Computed values

crystal & symmetry & system & theory & remark & result & experimental value \\
\hline
HfZr2Cu & P4/mmm & neutral Cu-on-Zr antisite, 32-atom cell, from the pure elements & GGA-PBEsol & - & energy of formation 0.86 eV & - \\
(11-20)-oriented MgCd2SSe2 surface & P3m1 & 7.8 Å thick & HSE & - & ionisation energy 6.25 eV & - \\
(010)-oriented Sc4ZrN5 surface & Immm & 6.7 Å thick & HSE & - & average DOS within approximately ±0.2 eV of the Fermi level 0.147 states/eV per atom & - \\
CaPt3PdB & P6/mmm & In substituting for Pd, 1 in 6 & r²SCAN & - & cell parameter a 5.481 angstrom; c lattice constant 7.553 angstrom; average distance from the dopant site to its 6 nearest neighbors 2.820 angstrom; relative change in volume per atom 1.110 % & - \\
V13Mo3 & Amm2 & neutral V vacancy (site 3 of 7), 32-atom cell, Mo-rich & HSE & doubtful: it includes the strain energy of another functional's geometry & energy of formation 2.98 eV & - \\
(010)-oriented Sc3CoCu2 surface & Cmmm & 20.2 Å thick & LDA & - & work function Φ 3.77 eV & - \\
ilmenite-type ZnSiO3 & - & Se replacing Zn, 1 in every 8 substituted & B1WC & - & calculated widest gap in the density of states around E_F 3.371 eV; calculated ε(lowest unoccupied) − ε(highest occupied) 3.371 eV & - \\
Ge7C & Pmm2 & Al replacing Ge (site 1 of 5), 1 in every 56 substituted & LDA & - & average DOS within approximately ±0.4 eV of the Fermi level 0.086 states/eV per atom & - \\
Ni3Bi2Se2 & C2/m & neutral Se-on-Bi antisite (site 1 of 2), 28-atom cell & LDA & - & average DOS within approximately ±0.4 eV of the Fermi level 0.444 states/eV per atom & - \\
Mn4N3 & I4/mmm & Sn substituting for Mn (5-fold site), 1 in 20 & PET-OMat-S (machine-learned potential) & - & substitution energy E_sub 3.47 eV & - \\
MgTl2MnF6 & Fm-3m & O substituting for F, 1 in 18 & HSE & - & calculated ε(lowest unoccupied) − ε(highest occupied) 2.675 eV; cell spin magnetic moment 14 μ_B; largest atomic spin magnetic moment 4.488 μ_B & - \\
Ca4Bi4O8ICl3 & Cm & - & MACE-MPA-0 (machine-learned potential) & - & average volume per atom 21.0 Å3/atom & - \\
zinc-blende InAs & F-43m & Ti substituting for In, 1 in 16 & HSE & - & calculated widest gap in the density of states around E_F 0.373 eV; calculated ε(lowest unoccupied) − ε(highest occupied) 0.308 eV; cell spin magnetic moment 1 μ_B; largest atomic spin magnetic moment 0.880 μ_B & undoped InAs (F-43m): band gap 0.35 eV (298 K) \\
Ag9Ga2Sn16 & Cm & dopants far apart & LDA & - & average DOS within approximately ±0.4 eV of the Fermi level 0.400 states/eV per atom & - \\
(10-11)-oriented LiSnAs surface & R-3m & 7.2 Å thick & GGA-PBEsol & - & ionisation energy 3.66 eV & - \\
Nb2Ru3Al & P4/mmm & (101) surface, 11.7 Å film & PET-OMat-S (machine-learned potential) & - & γ_surf 2.57 J m⁻² & - \\
TaPd6Zn & P4/mmm & - & WC & - & average DOS within approximately ±0.4 eV of the Fermi level 0.496 states/eV per atom & - \\
IrCoGa2 & Fm-3m & Pd replacing Ir, 1 in every 8 substituted & GGA-PBEsol & doubtful: the cells may be in different spin or electronic states, so their differences needn't come from the stated change & average DOS within approximately ±0.4 eV of the Fermi level 0.469 states/eV per atom; spin polarization P close to the Fermi level 5.61 %; cell spin magnetic moment 1.955 μ_B; largest atomic spin magnetic moment 0.622 μ_B & - \\
NaBeAs & P63/mmc & Zn replacing Na, 1 in every 8 substituted & rev-vdW-DF2 & doubtful: it includes the strain energy of another functional's geometry & substitution energy E_sub 1.95 eV & - \\
CdI2 & P-3m1 & two-dimensional crystal, 3-layer & r2SCAN+D3(BJ) & - & conduction band minimum below the vacuum level 3.85 eV & - \\
La3Te2S & P-3m1 & P substituting for Te, 1 in 8 & GGA-PBEsol & - & average DOS within approximately ±0.4 eV of the Fermi level 0.592 states/eV per atom & - \\
Co4Pt5 & I4/mmm & - & r²SCAN & - & cell parameter a 8.157 angstrom; c lattice constant 3.679 angstrom & - \\
(001)-oriented ZrNiGe surface & Pnma & 7.3 Å thick & r²SCAN & - & calculated band gap 0.00 eV & - \\
Ca3In4O9 & R32 & - & N12 & - & formation energy -1.99 eV per atom & - \\
SrFeGa4 & Pmma & Si replacing Ga (4-fold site), 1 in every 16 substituted & HSE03 & doubtful: a label or description may not fit the structure that was computed & cell spin magnetic moment 7.504 μ_B & - \\
Ag2AsS3 & Cm & Te replacing S (next to 2 Ag and 2 As), 1 in every 15 substituted & r²SCAN & doubtful: the cells may differ in a second way, such as a distortion that only some of them made, so their differences needn't come from the stated change & average distance from the dopant site to its 4 nearest neighbors 2.765 angstrom & - \\
γ-CuI & F-43m & - & GFN1-xTB (tight binding) & - & average volume per atom 29.7 Å3/atom & volume 27.74 Å³/atom (diffraction) \\
Y4PtAl3 & Pmm2 & Ga replacing Pt, 1 in every 4 substituted & HSE & - & average DOS within approximately ±0.4 eV of the Fermi level 0.607 states/eV per atom & - \\
(001)-oriented MnTiF6 surface & Fm-3m & 15.8 Å thick & r2SCAN+rVV10 & - & conduction band minimum below the vacuum level 5.06 eV & - \\
(100)-oriented HfCuSi2 surface & P4/nmm & 3.7 Å thick & PET-OMAD-S (machine-learned potential) & - & γ_surf 1.75 J m⁻² & - \\
(11-20)-oriented SrAg2Te2 surface & P-3m1 & 13.9 Å thick & GGA-PBEsol & - & γ_surf 0.39 J m⁻² & - \\
CdHg3Se3Te & R3m & - & PET-OMAD-S (machine-learned potential) & - & bulk modulus B 47 GPa & - \\